K2InO (P-3m1) | optB86b-vdW | ΔEf: -0.9 eV per atom
Ni2Al2Si (P-3m1) | DFT (r2SCAN) | ΔEf: -0.6 eV per atom
LiCuO2 (Cmme, orthorhombic) | r2SCAN+rVV10 | ΔEf: -1.3 eV per atom
BaIrP (P213) | DFT-PBE | ΔEf: -1.0 eV per atom
SmNi2Si2 (I4/mmm, tetragonal) | DFT-PBEsol | ΔEf: -0.9 eV per atom
LaDyRu2Si2 (P4/nmm, tetragonal) | DFT (r2SCAN) | ΔEf: -0.9 eV per atom
FeIn(BO3)2 (R-3) | r2SCAN+U | ΔEf: -2.3 eV per atom
CaAg (Cmcm) | DFT (r2SCAN) | ΔEf: -0.3 eV per atom [measured: formation enthalpy = -56 kJ/mol (by solution calorimetry)]
chromatite (CaCrO4) | DFT (r2SCAN) | ΔEf: -2.5 eV per atom [measured: formation enthalpy = -1379 kJ/mol (tetragonal)]
ThPt (Cmcm) | r2SCAN+rVV10 | ΔEf: -1.3 eV per atom
Ti3Nb2Sn3 (P63/mcm, hexagonal) | DFT (LDA) | ΔEf: -0.3 eV per atom
Dy6Ni16Si7 (R3m, rhombohedral) | DFT (r2SCAN) | ΔEf: -0.6 eV per atom
Mo5B2As (I4/mcm, tetragonal) | r2SCAN+rVV10 | ΔEf: -0.3 eV per atom
Ba2PdPt (Fm-3m, cubic) | DFT-PBE | ΔEf: -0.6 eV per atom
Ac4(AsO3)3(AsO4) (P1) | DFT (r2SCAN) | ΔEf: -2.7 eV per atom
PaAs2 (P4/nmm) | DFT-PBE | ΔEf: -0.9 eV per atom
Na3WO4Br (P63mc) | DFT (r2SCAN) | ΔEf: -2.2 eV per atom
CrB-type YSi | DFT (r2SCAN) | ΔEf: -0.9 eV per atom [measured: formation enthalpy = -135 kJ/mol (298 K)]
KCu4Sb2 (R-3m, rhombohedral) | DFT (r2SCAN) | ΔEf: -0.2 eV per atom
Ba2CuO2Br (Pmmn, orthorhombic) | r2SCAN+rVV10 | ΔEf: -2.2 eV per atom
Pr4Y5Pt6 (R3, rhombohedral) | DFT (r2SCAN) | ΔEf: -1.1 eV per atom
Ta3Ni4Sn4 (I-42m, tetragonal) | DFT (r2SCAN) | ΔEf: -0.2 eV per atom
GaAlI4 (I-4, tetragonal) | r2SCAN+rVV10 | ΔEf: -0.6 eV per atom
RhBO3 (R-3c, rhombohedral) | DFT (r2SCAN) | ΔEf: -1.8 eV per atom
LaMgI5 (Cmcm) | r2SCAN+rVV10 | ΔEf: -1.5 eV per atom
PoO2 (Fm-3m) | DFT (r2SCAN) | ΔEf: -1.0 eV per atom [measured: formation enthalpy = -60 kcal/mol (298 K)]
Ca3La8N9H2 (C2/m, monoclinic) | r2SCAN+rVV10 | ΔEf: -1.4 eV per atom
LaSbS (I4/mmm, tetragonal) | r2SCAN+rVV10 | ΔEf: -1.8 eV per atom
Cu4Zn2Sc2S7 (P3m1) | DFT (r2SCAN) | ΔEf: -1.1 eV per atom
La3ThN4 (Pm-3m, cubic) | DFT (r2SCAN) | ΔEf: -1.6 eV per atom
MgBe2MoO6 (R-3, rhombohedral) | r2SCAN+rVV10 | ΔEf: -2.5 eV per atom
NpPuAs2 (R-3m, rhombohedral) | DFT (r2SCAN) | ΔEf: -1.4 eV per atom